Simulation summary

BEEF-vdW run on Sr2PtZn3Ga4 (space group C222, #21), aluminum substitutional on zinc (5-fold site), 1 out of 9 finished: electronic density of states near the Fermi level (within about 0.4 eV) = 0.431 states/eV per atom
r2SCAN run on ilmenite CdSnO3 finished: formation energy = -1.67 eV per atom
r2SCAN run on YScAlN3 (space group Cm, #8) finished: direction-averaged hole mass m_h (harmonic mean) = 0.514 m_0, Voigt–Reuss–Hill shear modulus = 108.5 GPa, VRH Young's modulus = 266.5 GPa, energy of mixing ΔE_mix (reference states: Sc2AlN3 and Y2AlN3, both in space group C2/m) = 46.87 meV/atom, VRH Poisson's ratio = 0.228, polycrystalline longitudinal sound velocity = 8.037 km/s
PBEsol run on Rh2O3(II)-type Ga2O3(1 0 0) surface, 7.4 Å thick film finished: conduction band minimum below the vacuum level = 4.13 eV; vs experiment: Ga2O3 (C2/m): electron affinity = 4 eV (single crystal, (100) face, photoemission spectroscopy)